SnO₂ (space group #227)
functional: HSE
volume: 14.8 Å3/atom
experimental value: SnO2 (P42/mnm): volume = 11.92 Å³/atom (diffraction)

AgRb₂Cl₇ (space group #12)
functional: r2SCAN+D3(BJ)-ATM
volume: 29.5 Å3/atom

Hf₂Si (space group #189)
functional: PET-MAD-S 1.6 (machine-learned potential)
volume: 18.8 Å3/atom

PtTa₅ (space group #12)
functional: r²SCAN
volume: 17.5 Å3/atom

Heusler GaMnCo₂ (space group #225)
functional: GGA-PBEsol
volume: 11.2 Å3/atom

RuU₂C₂ (space group #139)
functional: r²SCAN
remark: doubtful
volume: 14.9 Å3/atom

CsCl-type CsH (space group Pm-3m)
functional: GGA-PBEsol
volume: 25.8 Å3/atom
experimental value: CsH (Fm-3m): volume = 32.40 Å³/atom (diffraction)

ordered NaSe₀.₅S₀.₅ (space group #186)
functional: SevenNet-0 (machine-learned potential)
volume: 24.4 Å3/atom

Mo₃VB₄ (space group #6)
functional: GGA-PBEsol
volume: 9.9 Å3/atom

Ga₃YLa₂In₃ (space group #38)
functional: BEEF-vdW
volume: 25.6 Å3/atom

Ti₂NbSiC₄ (space group #156)
functional: r²SCAN
volume: 12.6 Å3/atom

Al₄MgSr (space group #191)
functional: PET-OMat-S (machine-learned potential)
volume: 22.8 Å3/atom

W6Se3S (space group Amm2)
functional: rVV10
volume: 18.3 Å3/atom

GaCuSeTe (space group #24)
functional: PET-OMat-S (machine-learned potential)
volume: 25.4 Å3/atom

NiSbAs (space group #31)
functional: GGA-PBEsol
volume: 18.2 Å3/atom

Zn₃Fe₃Sc₆BC₂ (space group #12)
functional: GGA-PBEsol
volume: 14.9 Å3/atom

Zr2Pt2SnSi (space group R3m)
functional: r²SCAN
volume: 20.3 Å3/atom

Nb8Au (space group I4/mmm)
functional: GGA-PBEsol
volume: 17.5 Å3/atom

VZrSb (space group #139)
functional: r2SCAN+D3(BJ)-ATM
volume: 19.3 Å3/atom

Ti₃Hf₂Ge₄ (space group #14)
functional: r²SCAN
volume: 16.8 Å3/atom

V2Rh3 (space group Immm)
functional: r²SCAN
volume: 13.5 Å3/atom

GaNa₃I₄ (space group #139)
functional: HSE
volume: 34.9 Å3/atom

PdNiSe₂ (space group #58)
functional: r²SCAN
volume: 17.1 Å3/atom

Sn₆Ru₄Gd (space group #121)
functional: GGA-PBEsol
volume: 20.7 Å3/atom